Task: estimate the PET-OMat-S (machine-learned potential) result for a sheet of ScSbSe2Te (remark: without LO-TO splitting).
Answer: highest zone-center phonon frequency 251 cm⁻¹

Task: estimate the GFN1-xTB (tight binding) result for Al5PAs4 [I-4] (-3% biaxial strain in the (001) plane) (remark: without LO-TO splitting).
Answer: highest zone-center phonon frequency 423 cm⁻¹

Q: What does SevenNet-0 (machine-learned potential) give for tetragonal PbSnO2Se [I4mm, #107] (remark: without LO-TO splitting)?
A: The highest zone-center phonon frequency is 481 cm⁻¹.

Task: estimate the PBEsol result for matlockite-type BaFCl [P4/nmm] (remark: without LO-TO splitting).
Answer: highest zone-center phonon frequency 283 cm⁻¹

Task: estimate the PBE result for orthorhombic K2GeAs2 [Ibam, #72] (remark: without LO-TO splitting).
Answer: highest zone-center phonon frequency 256 cm⁻¹

Task: estimate the PBEsol result for GaAlAsSb [P3m1] (+1.8% shear strain between [1-100] and [0001]) (remark: without LO-TO splitting).
Answer: highest zone-center phonon frequency 355 cm⁻¹

Experiment gives Ge (P63/mmc) a highest zone-centre phonon of 299 cm⁻¹ (4-layer polytype, powder, Raman).
Task: estimate the PBE+D3(BJ) result for hexagonal-diamond Ge [P63/mmc] (remark: without LO-TO splitting).
Answer: highest zone-center phonon frequency 285 cm⁻¹

Q: What does PBE give for cubic VPd3 [Pm-3m, #221] (remark: not the ground state; without LO-TO splitting)?
A: The highest zone-center phonon frequency is 207 cm⁻¹.

Q: What does CHGNet 0.3.0 (machine-learned potential) give for cubic lithium bismuthide (remark: without LO-TO splitting)?
A: The highest zone-center phonon frequency is 272 cm⁻¹.

In experiments on Te (P3121), the highest zone-centre phonon is 141.2 cm⁻¹ (powder, Raman).
Task: estimate the PBE+rVV10L result for trigonal tellurium (remark: without LO-TO splitting).
Answer: highest zone-center phonon frequency 126 cm⁻¹

When ZrGeO4 (I41/a) is measured, the highest zone-centre phonon is 802 cm⁻¹ (powder, Raman spectroscopy).
Task: estimate the MACE-MPA-0 (machine-learned potential) result for tetragonal zirconium germanate (ZrGeO4) [P-4m2, #115] (remark: without LO-TO splitting).
Answer: highest zone-center phonon frequency 670 cm⁻¹

Task: estimate the PET-MAD-S 1.6 (machine-learned potential) result for orthorhombic ordered Ta0.5Nb0.5P [Imm2, #44] (remark: without LO-TO splitting).
Answer: highest zone-center phonon frequency 366 cm⁻¹

Task: estimate the r2SCAN result for hexagonal CoAs6Te2 [P-62m, #189] (remark: without LO-TO splitting).
Answer: highest zone-center phonon frequency 175 cm⁻¹

Task: estimate the PBE result for Mg3ZnO4 [Cm] (remark: without LO-TO splitting).
Answer: highest zone-center phonon frequency 531 cm⁻¹

Q: What does LDA give for Cd3SeTe2 [P3m1] (at 1.5 GPa) (remark: without LO-TO splitting)?
A: The highest zone-center phonon frequency is 195 cm⁻¹.

Task: estimate the SevenNet-l3i5 (machine-learned potential) result for cubic ordered Mn3Al0.5In0.5 [Pm-3, #200] (remark: without LO-TO splitting).
Answer: highest zone-center phonon frequency 408 cm⁻¹